We ran HSEsol on Mo₂Nb₆Ta (space group C2/m) and found that its theoretical band gap is 0.00 eV.

When Co₅SrP₂ (space group Immm) is calculated with HSE, the formation energy from the elements is -0.04 eV/atom.

When Zn₂CdSe₃ (101̄0) (space group P31m) (t_film = 18.4 Å) is calculated with HSE12s+SOC, the theoretical smallest direct gap is 2.330 eV.

We ran BEEF-vdW on the (10-11) surface of PrAl2Si2 (space group P-3m1) (6.4 Å film) and found that its magnetic moment is 0.51 Bohr magnetons per atom.

We ran GGA-PBEsol on a Lu-for-W substitution (6-fold site) in triclinic W₂La₂O₉ (1 in every 4 substituted) and found that its substitution energy is 4.40 eV.

We ran HSE03 on a sheet of TaMoS2Te2 (space group Pm) (3 layers) and found that its density of states within about 0.2 eV of the Fermi energy is 0.448 states/eV per atom.

When TaCrC₂ (110) (space group P4/mmm) (t_film = 6.5 Å) is calculated with r2SCAN+SOC (remark: doubtful: it includes the strain energy of another functional's geometry), the surface formation energy is 1.80 J m-2.

We ran BLYP+D3(BJ) on a Bi-for-S substitution in CdMgSSe (space group Pmc2₁) (1 in every 8 substituted) and found that its total spin moment per cell is 1 Bohr magnetons and its largest single-site spin moment (m_max) is 0.545 Bohr magnetons.

We ran r²SCAN on CaSrNF (112̄0) (space group R3m) (t_film = 9.0 Å) and found that its surface formation energy is 1.13 J m-2.

We ran N12 on a Bi-for-Se substitution (8-fold site) in zirconium(IV) selenide (space group P4/nmm) (1 in every 16 substituted) and found that its theoretical energy of the lowest unoccupied state relative to the highest occupied state is 0.000 eV.

We ran r²SCAN on the (11-20) surface of RbLiPdF6 (space group P312) (10.5 Å film) and found that its theoretical band gap is 0.20 eV.

When the (001) surface of SrPo (space group Fm-3m) (13.5 Å film) is calculated with LDA, the E_vac − E_CBM is 3.27 eV.

We ran MACE-MPA-0 (machine-learned potential) on Ni₃La₄CO₇ (space group C2) (dopant pair: middle) and found that its E_int of the pair (< 0 for attraction) is 0.531 eV.

When GaIn₄Te₃Se₂ (space group R3̄m) is calculated with SG4 (remark: doubtful), the density of states within about 0.2 eV of the Fermi energy is 0.469 states/eV per atom.

We ran MS-B86bl on GaAlFeTa₆ (space group P6̄) and found that its density of states within about 0.4 eV of the Fermi energy is 0.621 states/eV per atom.

We ran r²SCAN on NaPSe₃ (010) (space group C2/m) (t_film = 15.3 Å) and found that its ionization energy is 4.68 eV.

We ran GGA-PBEsol on In₆Mg₂Sr (100) (space group Immm) (t_film = 8.9 Å) and found that its density of states within about 0.2 eV of the Fermi energy is 0.490 states/eV per atom.

We ran TASK on a (101̄1) surface slab of Ag₂Pt (~11 Å thick ({511} of the parent cubic lattice)) and found that its density of states within about 0.2 eV of the Fermi energy is 0.338 states/eV per atom.

We ran DD-RSH-CAM on Pb substituting for Ga (site 2 of 4) in δ-GaSe (space group P63mc) (1 in 24) (remark: doubtful) and found that its theoretical maximum gap around the Fermi energy is 0.452 eV and its total spin moment per cell is 1 Bohr magnetons. As measured, GaSe (P63mc) has a band gap of 3.5 eV (film, 1 layer, 77 K, scanning tunnelling spectroscopy).

When InSc₂S (112̄0) (space group R3m) (t_film = 5.3 Å) is calculated with r²SCAN, the theoretical band gap is 0.00 eV.

When Y₂Ge (space group P31m) is calculated with MS-PBEl, the density of states within about 0.4 eV of the Fermi energy is 1.154 states/eV per atom.

We ran SOGGA on Al₂Ni₃ (100) (space group Fdd2) (t_film = 8.4 Å) (remark: doubtful: it includes the strain energy of another functional's geometry) and found that its surface formation energy is 2.29 J m-2.

We ran TM on YGe₂TaO₈ (space group I4̄m2) and found that its threshold energy for strong absorption (10 per micrometer) is 4.195 eV, its optical reflectivity at a wavelength of 589 nm is 13.89 %, its refractive index at 589 nm is 2.188, its k at 589 nm is 0.000, its refractive index at 193 nm is 2.268 and its k at 193 nm is 0.890.

We ran r2SCAN+D3(BJ) on a neutral Te vacancy in Ag2InGaTe4 (space group I-42m) (32-atom cell) and found that its theoretical maximum gap around the Fermi energy is 0.417 eV and its theoretical energy of the lowest unoccupied state relative to the highest occupied state is 0.417 eV. Experiment gives AgGa0.5In0.5Te2 (alloy, I-42d) a band gap of 1.12 eV (film, 295 K, optical absorption edge).

We ran r2SCAN+rVV10 on a neutral P-site vacancy (site 1 of 2) in MnBaP₂O₇ (space group P1̄) (44-site supercell) and found that its total spin moment per cell is 15 Bohr magnetons and its largest single-site spin moment (m_max) is 3.464 Bohr magnetons.

When Mn₃RhSe₈ (space group P3̄m1) is calculated with SOGGA11, the density of states within about 0.4 eV of the Fermi energy is 0.480 states/eV per atom, the spin polarisation of the electronic states near the Fermi level is -3.30 % and the largest single-site spin moment (m_max) is 2.922 Bohr magnetons.

When neutral Ru on the Al site (site 1 of 6) in Al₆Cu₂RuW (space group Amm2) (30-site supercell) is calculated with optB88-vdW, the density of states within about 0.4 eV of the Fermi energy is 0.448 states/eV per atom.

When a neutral Zr-site vacancy (site 2 of 2) in ZnZr₈N₄ (space group P1̄) (26-site supercell) is calculated with r²SCAN, the density of states within about 0.4 eV of the Fermi energy is 0.571 states/eV per atom.

When Pt₂I₃Br₂Cl (space group P1) is calculated with GGA-PBEsol, the formation energy from the elements is -0.40 eV/atom.

We ran r²SCAN on Ba₃O (space group Cmme) and found that its density of states within about 0.2 eV of the Fermi energy is 1.054 states/eV per atom.

We ran HISS on Pt substituting for Pd in Pd6S (space group P-31c) (1 in 36) and found that its density of states within about 0.4 eV of the Fermi energy is 0.318 states/eV per atom.

When Ta₂AlScO₈ (010) (space group Cmmm) (t_film = 10.1 Å) is calculated with r2SCAN+rVV10, the theoretical band gap is 2.58 eV.